Computed values

compound; functional; remark; highest zone-center phonon [cm⁻¹]; lab value
double perovskite cesium sodium iron chloride; LAK; without LO-TO splitting; 293; highest zone-centre phonon 299.7 cm⁻¹ (single crystal, 110 K, polarised Raman scattering)
rock-salt potassium iodide; PBE0; without LO-TO splitting; 91; KI (Fm-3m): highest zone-centre phonon 101 cm⁻¹ (film, far-infrared transmission)
stannite-type copper cobalt tin sulfide; LAK; without LO-TO splitting; 337; -
tetragonal barium molybdate; PBE+D3; without LO-TO splitting; 882; highest zone-centre phonon 892 cm⁻¹ (spontaneous Raman)